Computed values

Formula; Symmetry; Case; measured; Method; Result
Na2(OH)I; Cmcm, #63; -; -; PBE; volume 32.1 Å³ per atom
NaCa2SnH; P4/mmm, #123; -; -; r²SCAN+rVV10; energy of formation -0.58 eV per atom
CsBa(CO3)F; P-6m2, #187; -; -; r²SCAN+rVV10; volume 19.4 Å³ per atom
AlThTaO6; Cm, #8; -; -; r2SCAN; energy of formation -3.48 eV per atom
Mn3ZnBi4; P6_3/mmc, #194; -; -; r²SCAN+rVV10; energy of formation 0.01 eV per atom
MgTi2C; P6_3/mmc, #194; -; -; r2SCAN; calculated band gap 0.00 eV
Rb2TiSiO5; C2/m, #12; -; -; r2SCAN; net moment 0.00 μB per atom
PtO2; P-3m1; no spin; -; PBE; calculated band gap 1.54 eV
La2Rh3Si5; Ibam, #72; -; -; r2SCAN; "density 6.90 g/cm³; energy above competing phases -1 meV/atom; cohesive energy 5.75 eV/atom; states at Fermi level 0.49 per eV per atom"
TlMnCl3; R-3c, #167; -; -; r²SCAN+U; volume 25.3 Å³ per atom
KMo3Te3F; P63/m; -; -; r²SCAN+rVV10; net moment 0.00 μB per atom
LiCrGe2O6; C2/c, #15; -; LiCrGe2O6 (P21/c): volume 10.79 Å³/atom (295 K, diffraction); r²SCAN+U; volume 11.2 Å³ per atom
Cs2NaVO4; P2_1/m, #11; -; -; r²SCAN+rVV10; calculated band gap 4.37 eV
CaYCo10; P6/mmm; -; -; r2SCAN; "largest atomic moment 1.96 μB; magnetisation 1.16 T; size of the spin polarisation at Fermi level 71 %"
Mn5O8; R-3m; -; Mn5O8 (C2/m): ordered moment 3.8 μB (for Mn, give or take 0.2, the largest of three sites, at 9 K, by neutron diffraction, on a powder); r²SCAN+U; "largest atomic moment 4.26 μB; magnetisation 0.68 T; lead of parallel spins over the best other order -19 meV per magnetic atom"
Co2BeB2; Immm; -; -; PBE; "density 6.50 g/cm³; energy above competing phases -45 meV/atom; cohesive energy 5.63 eV/atom; states at Fermi level 0.35 per eV per atom"